PBEsol+D3(BJ) gives orthorhombic ordered KLi₂As₀.₅Sb₀.₅ (Pmm2) an atomic volume of 22.8 Å^3/atom.
GGA-PBEsol predicts that tetragonal As2 Ca1 Cu2 (I4/mmm) has an atomic volume of 17.4 Å^3/atom.
revTPSS predicts that SrCu3Si2 (P6/mmm) has an atomic volume of 15.7 Å^3/atom.
rMS-RPBEl gives tetragonal Al1 Ti2 W1 (P4/mmm) an atomic volume of 16.2 Å^3/atom.
TM predicts that rhombohedral Fe1 Ir3 (R3̄m) has an atomic volume of 13.6 Å^3/atom.
PET-OMat-S+D3(BJ) (machine-learned potential) gives MoSTe (Cm) (+3% uniaxial strain along [010]) an atomic volume of 21.4 Å^3/atom.
r²SCAN gives orthorhombic Al1 Ga2 N1 P2 (Imm2) (P = 4 GPa) an atomic volume of 16.1 Å^3/atom.
WC predicts that RuGe (Pm-3m) has an atomic volume of 13.8 Å^3/atom.
r²SCAN gives PdAlSn (F-43m) an atomic volume of 19.5 Å^3/atom.
PET-OMAD-S (machine-learned potential) predicts that tetragonal Hf2 Pt2 Sb1 Tl1 (I4̄2d) has an atomic volume of 21.1 Å^3/atom.
HISS gives Mg2AgAlSe4 (I-42m) (+1.6% biaxial strain in the (001) plane) an atomic volume of 25.6 Å^3/atom.
LDA gives tetragonal tin disulfide (P4₂/nmc) an atomic volume of 23.9 Å^3/atom.
r2SCAN+SOC predicts that monoclinic C1 Ge1 Si4 (Cm) has an atomic volume of 16.8 Å^3/atom.
optPBE-vdW gives orthorhombic ordered Ga₀.₅Al₀.₅BSb₂ (Pmm2) an atomic volume of 24.3 Å^3/atom.
r²SCAN gives orthorhombic Ag2 Cs2 Hf1 Se4 (C222) an atomic volume of 32.2 Å^3/atom.
SevenNet-l3i5 (machine-learned potential) predicts that tetragonal La1 Sc4 (I4/mmm) (uniaxial [001] strain of +2.4%) has an atomic volume of 26.7 Å^3/atom.
rev-vdW-DF2 gives In3GaP2Sb2 (R3m) (+2.4% biaxial strain in the (0001) plane) an atomic volume of 30.8 Å^3/atom.
r²SCAN gives rhombohedral B1 Br2 Mg1 Na1 O3 Zn1 (R3) an atomic volume of 21.2 Å^3/atom.
SOGGA gives trigonal La1 Ni2 Sc1 Sn2 (P3̄m1) an atomic volume of 20.1 Å^3/atom.
MACE-MPA-0 (machine-learned potential) gives orthorhombic B4 Co5 Ni1 Sc2 (Cmmm) an atomic volume of 10.2 Å^3/atom.
rSCAN predicts that rhombohedral Mg1 N2 Zr1 (R3̄m) has an atomic volume of 11.4 Å^3/atom.
LDA gives cubic Cu1 F6 Nb1 (Fm3̄m) an atomic volume of 15.9 Å^3/atom.
MACE-MPA-0 (machine-learned potential) predicts that tetragonal Ag1 Ti3 (P4/mmm) has an atomic volume of 17.3 Å^3/atom. In experiments on it, the volume is 17.31 Å³/atom (diffraction).
r²SCAN gives rhombohedral ordered Ga₀.₂₅Al₀.₇₅P₀.₅Sb₀.₅ (R3m) an atomic volume of 24.7 Å^3/atom.